Simulation summary

[optB86b-vdW] monoclinic SrHI3O9 [P21/c, no. 14]: formation energy = -0.98 eV per atom
[revTPSS] cubic Laves phase NdIr2: formation energy = -0.64 eV per atom [expt.: formation enthalpy -203 kJ/mol (give or take 0.016, by direct synthesis calorimetry)]
[rVV10] strontianite (SrCO3) [Pnma]: formation energy = -2.42 eV per atom [expt.: formation enthalpy -290.4 kcal/mol]
[MS2] monoclinic Ga4SnS7 [Pc, no. 7]: formation energy = -0.70 eV per atom